CBr2Se4 (space group Pna21) | PET-OMat-S+D3(BJ) (machine-learned potential) | average volume per atom 26.5 Å3/atom [observed: volume 26.82 Å³/atom (diffraction)]
Sr2CdPBi (space group Cmc21, no. 36), lattice fixed to that of Ca2CdPBi | LC-ωPBE | computed E_g^dir 5.195 eV | median of the optical transition energies 8.575 eV